Simulation summary

HoY2Ag3S6 in C2/m by r2SCAN+rVV10 -> atomic volume 21 Å³ per atom
PuCrBaN4 in #2 by DFT-r2SCAN -> atomic volume 16 Å³ per atom
MoTe2O7 in P21/c by DFT-r2SCAN -> atomic volume 15 Å³ per atom [experimental value: volume 14.51 Å³/atom (diffraction)]
PbSF in Cmce by r2SCAN+rVV10 -> atomic volume 20 Å³ per atom